{"compound": "rhombohedral ordered Mg₀.₅Cd₀.₅S", "space_group": "R3m", "system": "(0001) plane strained biaxially by +0.75%", "method": "PBEsol on HSE06 bands with spin–orbit coupling", "isotropically averaged electron mobility μ_e at room temperature [cm²/Vs]": 281.0, "average electron mobility in the strained plane at room temperature [cm²/Vs]": 287.9, "μ_e at room temperature (⊥ strained plane) [cm²/Vs]": 267.0, "μ_h (300 K, directional average) [cm²/Vs]": 19.15, "mean in-plane hole mobility at room temperature (plane of strain) [cm²/Vs]": 25.64, "μ_h (300 K, perpendicular to the strained plane) [cm²/Vs]": 6.151}
{"compound": "rhombohedral ordered Ga₀.₅Al₀.₅N", "space_group": "R3̄m", "system": "+1.5% shear, axes [0001] and [11̄00]", "method": "PBEsol on HSE06 bands with spin–orbit coupling", "isotropically averaged electron mobility μ_e at room temperature [cm²/Vs]": 564.6, "measured": "Ga0.5Al0.5N (alloy, P63mc): electron mobility 33.6 cm²/(V s) (film, doped, 1.4e+18 carriers per cm³, 295 K, Hall mobility, van der Pauw Hall effect)"}
{"compound": "In2BP3", "space_group": "I-4m2", "system": "-0.5% biaxial strain in the (001) plane", "method": "PBEsol on HSE06 bands with spin–orbit coupling", "isotropically averaged electron mobility μ_e at room temperature [cm²/Vs]": 163.1, "average electron mobility in the strained plane at room temperature [cm²/Vs]": 202.2, "μ_e at room temperature (⊥ strained plane) [cm²/Vs]": 84.98, "μ_h (300 K, directional average) [cm²/Vs]": 283.6, "mean in-plane hole mobility at room temperature (plane of strain) [cm²/Vs]": 283.1, "μ_h (300 K, perpendicular to the strained plane) [cm²/Vs]": 284.7}
{"compound": "tetragonal AgBS₂", "space_group": "I4̄2d", "method": "PBEsol on HSE06 bands with spin–orbit coupling", "remark": "doubtful", "isotropically averaged electron mobility μ_e at room temperature [cm²/Vs]": 262.5, "in-plane (basal) electron mobility at room temperature [cm²/Vs]": 246.2, "electron mobility parallel to c at room temperature [cm²/Vs]": 295.2, "average electron mobility in the strained plane at room temperature [cm²/Vs]": 246.2, "μ_e at room temperature (⊥ strained plane) [cm²/Vs]": 295.2, "μ_h (300 K, directional average) [cm²/Vs]": 30.98}
{"compound": "α-mercuric sulfide", "system": "+0.75% strain applied along the [0001] axis", "method": "PBEsol on HSE06 bands with spin–orbit coupling", "isotropically averaged electron mobility μ_e at room temperature [cm²/Vs]": 46.75, "electron mobility parallel to the applied stress at room temperature [cm²/Vs]": 63.19, "μ_n (⊥ stress, avg., 300 K) [cm²/Vs]": 38.52, "measured": "unstrained HgS (trigonal, P3121): electron mobility 45 cm²/(V s) (300 K, Hall mobility)"}
{"compound": "3C-SiC", "space_group": "F-43m", "system": "-0.5% biaxial strain in the (111) plane", "method": "PBEsol on HSE06 bands with spin–orbit coupling", "isotropically averaged electron mobility μ_e at room temperature [cm²/Vs]": 2232, "average electron mobility in the strained plane at room temperature [cm²/Vs]": 2212, "μ_e at room temperature (⊥ strained plane) [cm²/Vs]": 2273, "μ_h (300 K, directional average) [cm²/Vs]": 201.9, "mean in-plane hole mobility at room temperature (plane of strain) [cm²/Vs]": 255.1, "μ_h (300 K, perpendicular to the strained plane) [cm²/Vs]": 95.34, "measured": "unstrained SiC (3C, F-43m): hole mobility 40 cm²/(V s) (298 K); unstrained SiC (F-43m): electron mobility 800 cm²/(V s) (295 K, Hall mobility)"}
{"compound": "orthorhombic ordered Ge₀.₁₂₅Si₀.₈₇₅", "space_group": "Pmm2", "system": "+1% strain applied along the [001] axis", "method": "PBEsol on HSE06 bands with spin–orbit coupling", "remark": "doubtful", "isotropically averaged electron mobility μ_e at room temperature [cm²/Vs]": 710.6, "electron mobility parallel to the applied stress at room temperature [cm²/Vs]": 1095, "μ_n (⊥ stress, avg., 300 K) [cm²/Vs]": 518.3, "μ_h (300 K, directional average) [cm²/Vs]": 1242, "hole mobility along the stress direction at room temperature [cm²/Vs]": 1199, "mean transverse hole mobility μ_h (⊥ loading axis, T = 300 K) [cm²/Vs]": 1263}
{"compound": "half-Heusler SnRhTa", "method": "PBEsol on HSE06 bands with spin–orbit coupling", "isotropically averaged electron mobility μ_e at room temperature [cm²/Vs]": 372.6, "μ_h (300 K, directional average) [cm²/Vs]": 39.16}
{"compound": "hexagonal ordered Ge₀.₅Si₀.₅C", "space_group": "P6̄m2", "system": "-1% strain applied along the [112̄0] axis", "method": "PBEsol on HSE06 bands with spin–orbit coupling", "isotropically averaged electron mobility μ_e at room temperature [cm²/Vs]": 160.5, "electron mobility parallel to the applied stress at room temperature [cm²/Vs]": 221.9, "μ_n (⊥ stress, avg., 300 K) [cm²/Vs]": 129.8, "μ_h (300 K, directional average) [cm²/Vs]": 62.67, "hole mobility along the stress direction at room temperature [cm²/Vs]": 87.79, "mean transverse hole mobility μ_h (⊥ loading axis, T = 300 K) [cm²/Vs]": 50.11}
{"compound": "tetragonal Al₃P₂Sb", "space_group": "I4̄m2", "system": "(001) plane strained biaxially by +2%", "method": "PBEsol on HSE06 bands with spin–orbit coupling", "isotropically averaged electron mobility μ_e at room temperature [cm²/Vs]": 410.8, "average electron mobility in the strained plane at room temperature [cm²/Vs]": 564.0, "μ_e at room temperature (⊥ strained plane) [cm²/Vs]": 104.4, "μ_h (300 K, directional average) [cm²/Vs]": 451.2, "mean in-plane hole mobility at room temperature (plane of strain) [cm²/Vs]": 555.1, "μ_h (300 K, perpendicular to the strained plane) [cm²/Vs]": 243.4}
{"compound": "rock-salt cadmium(II) sulfide", "space_group": "Fm3̄m", "system": "-1% strain applied along the [111] axis", "method": "PBEsol on HSE06 bands with spin–orbit coupling", "isotropically averaged electron mobility μ_e at room temperature [cm²/Vs]": 196.5, "electron mobility parallel to the applied stress at room temperature [cm²/Vs]": 195.5, "μ_n (⊥ stress, avg., 300 K) [cm²/Vs]": 196.9, "measured": "CdS (P63mc): electron mobility 300 cm²/(V s) (1.4e+17 carriers per cm³, 300 K, Hall mobility, d.c. Hall effect)"}
{"compound": "tetragonal ordered Mg₀.₅Hg₀.₅S", "space_group": "P4̄m2", "method": "PBEsol on HSE06 bands with spin–orbit coupling", "isotropically averaged electron mobility μ_e at room temperature [cm²/Vs]": 207.3, "in-plane (basal) electron mobility at room temperature [cm²/Vs]": 205.6, "electron mobility parallel to c at room temperature [cm²/Vs]": 210.7, "electron mobility parallel to the applied stress at room temperature [cm²/Vs]": 205.6, "μ_n (⊥ stress, avg., 300 K) [cm²/Vs]": 208.1}